{"compound": "geikielite (MgTiO3)", "space_group": "R-3", "method": "r²SCAN+D3(BJ)-ATM", "average electronic part of the relative permittivity": 4.385, "isotropically averaged refractive index n(λ → ∞)": 2.094, "birefringence n∥ − n⊥ relative to the optic axis": -0.272, "measured": "refractive index 2.19 (geikielite (hexagonal), mean index)"}
{"compound": "Nb4N5", "space_group": "#87", "system": "+1.5% uniaxial strain along [100]", "method": "HSE", "mean atomic volume [Å3/atom]": 11.2, "measured": "unstrained Nb4N5 (I4/m): volume 11.28 Å³/atom (diffraction)"}
{"compound": "RbBa2TaO5", "space_group": "#71", "method": "r²SCANh", "calculated Eg (direct) [eV]": 4.597}
{"compound": "ordered CsK0.5Rb0.5O2Cl", "space_group": "#8", "method": "BEEF-vdW", "remark": "doubtful: the average over energy may be far from the value at the Fermi level itself, and can even change the other way", "DOS near EF (about ±0.4 eV) [states/eV per atom]": 1.087}
{"compound": "Ba3P2O2Se6", "space_group": "P-3m1", "system": "+0.75% biaxial strain in the (0001) plane", "method": "DD-RSH-CAM+SOC", "calculated Eg (direct) [eV]": 2.623}
{"compound": "Sr5CdO6", "space_group": "C2/m", "method": "r²SCAN+D3(BJ)-ATM", "calculated Eg (direct) [eV]": 3.341}
{"compound": "Hf2RuCu", "space_group": "#225", "system": "-0.8% uniaxial strain along [110]", "method": "GGA-PBEsol", "wavenumber of the lowest-lying optical phonon at the Brillouin zone centre (negative if imaginary) [cm^-1]": 117.1}
{"compound": "H2AsPZrO6", "space_group": "#143", "method": "optPBE-vdW", "remark": "doubtful", "direction-averaged hole mass mh (harmonic mean) [m_0]": 4.152}
{"compound": "Sr4SnSi2GeO12", "space_group": "P1", "method": "r²SCAN", "static relative permittivity": 9.8}
{"compound": "Mg3Y4Al", "space_group": "P4/mmm", "method": "GGA-PBEsol", "wavenumber of the lowest-lying optical phonon at the Brillouin zone centre (negative if imaginary) [cm^-1]": 70.02, "ab-plane electron-phonon resistivity at 300 K [μΩ cm]": 79.45, "c-axis electron-phonon resistivity at 300 K [μΩ cm]": 96.02, "electron-phonon interaction constant lambda": 0.429, "mean free path of electrons at 300 K [nm]": 2.855}
{"compound": "rock-salt zinc(II) oxide", "space_group": "#225", "system": "+1.5% uniaxial strain along [001], other dimensions held", "method": "HSE", "calculated band gap [eV]": 2.39, "measured": "unstrained ZnO (adamantine, P63mc): band gap 3.3 eV (300 K)"}
{"compound": "Ga3BNAs3", "space_group": "#8", "method": "LDA", "calculated band gap [eV]": 0.00}
{"compound": "ordered GeS0.2Te0.8", "space_group": "#166", "method": "GGA-PBEsol", "remark": "without LO-TO splitting", "maximum zone-center phonon frequency (no LO-TO splitting) [cm^-1]": 205}
{"compound": "SrPb2O2I2", "space_group": "C2/m", "method": "r²SCAN+rVV10", "remark": "without LO-TO splitting", "maximum zone-center phonon frequency (no LO-TO splitting) [cm^-1]": 417}
{"compound": "Cs2AgYCl6", "space_group": "#225", "system": "on the lattice of Cs2AgSbCl6", "method": "r²SCAN", "calculated Eg (direct) [eV]": 4.662}
{"compound": "ZrGeO4 (zirconium germanate)", "space_group": "#109", "method": "HSE", "enthalpy of formation [eV/atom]": -2.52}
{"compound": "Ba2ZnO3", "space_group": "Immm", "method": "G0W0+BSE", "binding energy Eb of the lowest-energy direct exciton [eV]": 0.504, "index of refraction at 589 nm (excitons included)": 2.255}
{"compound": "PdAu5", "space_group": "#65", "method": "GGA-PBEsol", "remark": "without LO-TO splitting", "maximum zone-center phonon frequency (no LO-TO splitting) [cm^-1]": 168}
{"compound": "Ca6ZrSe8", "space_group": "Fm-3m", "method": "DD-r²SCANH", "calculated Eg (direct) [eV]": 3.164}
{"compound": "CuSiAsS", "space_group": "#160", "method": "LDA", "mean atomic volume [Å3/atom]": 18.5}
{"compound": "C", "space_group": "Fd-3m", "system": "-2.4% uniaxial strain along [111]", "method": "PET-OMat-S (machine-learned potential)", "mean atomic volume [Å3/atom]": 5.6, "measured": "unstrained C (Fd-3m): volume 5.67 Å³/atom (diffraction)"}
{"compound": "MgMnSn", "space_group": "#129", "method": "GGA-PBEsol", "speed of sound (shear waves, polycrystal) [km s⁻¹]": 2.266, "elastic Debye temperature θD [K]": 283.1}
{"compound": "CaAgGaAl2", "space_group": "#107", "method": "WC", "DOS near EF (about ±0.2 eV) [states/eV per atom]": 0.355}
{"compound": "ordered PbSe0.75Te0.25", "space_group": "#12", "method": "GGA-PBEsol", "ω_max(Γ) of the simulation cell [cm^-1]": 133.3}
{"compound": "ZrMoN", "space_group": "#31", "method": "LDA", "DOS near EF (about ±0.2 eV) [states/eV per atom]": 0.572}
{"compound": "chalcopyrite zinc silicon arsenide", "space_group": "#122", "method": "HSE", "enthalpy of formation [eV/atom]": -0.29, "measured": "formation enthalpy -92.9 kJ/mol"}
{"compound": "La3ZnCdSn2", "space_group": "#44", "method": "GGA-PBEsol", "DOS near EF (about ±0.4 eV) [states/eV per atom]": 0.901, "Voigt–Reuss–Hill shear modulus [GPa]": 25.89, "modulus of elasticity (Hill average) [GPa]": 67.35, "ω_max(Γ) of the simulation cell [cm^-1]": 211.9, "isotropic Poisson ratio (VRH)": 0.301, "aggregate compressional wave velocity VP [km s⁻¹]": 3.623}
{"compound": "ordered VW0.5Mo0.5", "space_group": "#225", "system": "at 6 GPa", "method": "HSE", "remark": "without LO-TO splitting", "maximum zone-center phonon frequency (no LO-TO splitting) [cm^-1]": 312}
{"compound": "V4Cr3Fe", "space_group": "#5", "method": "MACE-MPA-0 (machine-learned potential)", "speed of sound (shear waves, polycrystal) [km s⁻¹]": 3.506, "elastic Debye temperature θD [K]": 506.4}
{"compound": "LaFeGe", "space_group": "I41md", "method": "HSE12s", "remark": "not the ground state", "calculated band gap [eV]": 0.00}
{"compound": "CsAgSe", "space_group": "#129", "method": "HSE", "calculated band gap [eV]": 1.59}
{"compound": "wurtzite-stannite Cu2CdSiS4", "system": "-0.75% uniaxial strain along [010]", "method": "r²SCAN", "static relative permittivity": 9.2}